* MnGeN2 [P63/mmc]: PBEsol volume per atom 10.4 Å³/atom
* ordered Hg₀.₅Zn₀.₅Te [I4̄2d, tetragonal]: r²SCAN volume per atom 31.8 Å³/atom
* B8 AlAs, (0001) biaxial strain, ε = -2.4%: PBEsol volume per atom 17.5 Å³/atom [measured: unstrained AlAs (F-43m): volume 22.67 Å³/atom (diffraction)]
* Ba₂LaRuO₆ [P1̄, triclinic]: PBEsol (remark: not the ground state) volume per atom 15.3 Å³/atom [measured: volume 15.59 Å³/atom (diffraction)]